Calculated properties

[HSE06] kesterite Ag2ZnSiS4, using the Ag2ZnGeS4 cell parameters: calculated smallest direct gap = 2.855 eV; vs experiment: unstrained Ag2ZnSiS4 (Pc): optical gap 3.28 eV
[HISS] tetragonal Co1 Cu8 [I4/mmm]: density of states within about 0.2 eV of the Fermi level = 0.226 states/eV per atom, spin polarisation near the Fermi level = -3.53 %, largest spin moment on one atom = 1.974 μB
[PET-MAD-S 1.6 (machine-learned potential)] orthorhombic As3 S1 Sc4 [Cmmm]: volume = 20 Å³ per atom
[HSE06] monoclinic Cu1 Nb1 O3 [C2/m]: volume = 14 Å³ per atom; vs experiment: volume 13.54 Å³/atom (diffraction)
[r2SCAN] orthorhombic Ir2 Mo1 Ti3 [Cmmm], (001) biaxial strain, ε = -0.5%: volume = 15 Å³ per atom
[r2SCAN] tetra-auricupride (AuCu), -2.4% [001] uniaxial strain: density = 14.89 g/cm³, mean distance to the nearest neighbour = 2.697 Å, shortest distance from Cu to its first shell of neighbours = 2.697 Å; vs experiment: unstrained AuCu (tetra-auricupride, P4/mmm): density 15.03 g/cm³
[TASK] Cs2Ac2SeS3 [Pm]: calculated smallest direct gap = 4.165 eV
[LDA] cubic As1 Ba3 Br3 [Pm-3m]: volume = 38 Å³ per atom
[PBEsol] orthorhombic Cd1 Cu1 Ti1 Zn1 [Pmmm], using the TiCuZnAl cell parameters: lowest optical phonon at the zone centre (negative if imaginary) = 109.4 cm⁻¹
[r2SCAN+D4] rhombohedral Cd1 Mg2 S2 Se1 [R3m], at 4 GPa: calculated smallest direct gap = 2.303 eV
[HSE06] rhombohedral Ni2 O6 Sb1 Sc1 [R3] (remark: not the ground state): lattice constant a = 5.167 Å, lattice constant c = 14.03 Å, density = 5.836 g/cm³, mean distance to the nearest neighbour = 2.003 Å, shortest distance from Ni to its first shell of neighbours = 2.038 Å, longest distance from Ni to its first shell of neighbours = 2.151 Å; vs experiment: a = 5.164, c = 14.001 Å (100 K, neutron powder diffraction)
[HISS] rhombohedral C1 Ge6 Si1 [R3m], -1% [0001] uniaxial strain: density of states within about 0.2 eV of the Fermi level = 0.038 states/eV per atom, energy relative to the unstrained cell = 1.278 meV/atom, uniaxial stress, positive in tension = -2.165 GPa
[LDA] tetragonal K1 O8 [I4mm]: formation energy = -0.6 eV per atom
[MACE-MPA-0 (machine-learned potential)] monoclinic Li1 Nb3 O8 [C2/c]: shear modulus (Hill average) = 47.96 GPa, Young's modulus (Hill average) = 121.4 GPa, Poisson's ratio (Hill average) = 0.266, longitudinal speed of sound in a polycrystal = 5.657 km/s, transverse speed of sound in a polycrystal = 3.196 km/s, elastic Debye temperature = 459.9 K
[PBEsol] Nb6WPt [I4/mmm]: density of states within about 0.2 eV of the Fermi level = 0.759 states/eV per atom, shear modulus (Hill average) = 71.72 GPa, Young's modulus (Hill average) = 193.7 GPa, elastic constant C11 = 320.7 GPa, elastic constant C12 = 170.2 GPa, elastic constant C13 = 159.8 GPa
[MACE-MPA-0 (machine-learned potential)] cubic Fe1 Ru1 Sn1 Zr1 [F-43m], +1.6% [110] uniaxial strain: lowest optical phonon at the zone centre (negative if imaginary) = 176.4 cm⁻¹
[HSE06] cubic Li1 P1 Pd1 [F-43m]: bulk modulus = 101 GPa
[PBEsol] monoclinic Bi3 Mn6 S1 Se2 [C2/m] (remark: not the ground state): energy of mixing from Mn2BiS and Mn2BiSe in the R-3m structure = -9.083 meV/atom, Poisson's ratio (Hill average) = 0.314, longitudinal speed of sound in a polycrystal = 3.894 km/s, transverse speed of sound in a polycrystal = 2.028 km/s, elastic Debye temperature = 254.9 K
[PET-OMat-S (machine-learned potential)] tetragonal As1 Cu2 P1 Si2 Ti2 [P4mm]: volume = 14 Å³ per atom
[r2SCAN] trigonal Cs1 F6 Li1 Zr1 [P312]: formation energy = -3.7 eV per atom
[HSE12s] tetragonal Ag2 Al3 Ni1 [P4/mmm]: elastic constant C33 = 112.8 GPa, elastic constant C44 = 34.63 GPa, Poisson's ratio (Hill average) = 0.327, longitudinal speed of sound in a polycrystal = 4.870 km/s, transverse speed of sound in a polycrystal = 2.467 km/s, elastic Debye temperature = 334.6 K
[LAK] tetragonal Mg1 Mo1 Rh2 [P4/mmm] (remark: doubtful: it includes the strain energy of another functional's geometry): formation energy = -0.3 eV per atom
[r2SCAN] tetragonal Cu1 In1 Y1 [I4mm]: formation energy = -0.3 eV per atom
[MACE-MPA-0 (machine-learned potential)] rhombohedral Ag1 C1 La2 [R-3m]: lowest optical phonon at the zone centre (negative if imaginary) = 56.46 cm⁻¹
[r2SCAN] trigonal Cd1 Mg1 O3 Zn1 [P-3m1], -1% [0001] uniaxial strain: volume = 11 Å³ per atom
[DD-PBE0] Na2LaO6I [R-3]: calculated band gap = 5.8 eV
[PBEsol] rhombohedral Lu1 N2 Zr1 [R-3m]: volume = 12 Å³ per atom
[PET-OMAD-S+D3(BJ) (machine-learned potential)] orthorhombic O2 Se1 [Pmc2_1], +3% [010] uniaxial strain (remark: without LO-TO splitting): highest zone-center phonon = 887 cm⁻¹
[r2SCAN+D3(BJ)] orthorhombic Ge1 Si1 Sn2 [Fmm2] (remark: doubtful: it includes the strain energy of another functional's geometry): formation energy = 0.2 eV per atom
[PET-OMat-S (machine-learned potential)] monoclinic C1 Ta1 V1 [Cm]: lowest optical phonon at the zone centre (negative if imaginary) = 106.5 cm⁻¹
[MS-B86bl] tetragonal Cd3 Se4 Zn1 [I-42m]: formation energy = -0.6 eV per atom
[r2SCAN] hexagonal Ni3 Sn1 [P6_3/mmc], (10-10) biaxial strain, ε = -0.8%: volume = 12 Å³ per atom; vs experiment: unstrained Ni3 Sn1 (P63/mmc): volume 12.89 Å³/atom (diffraction)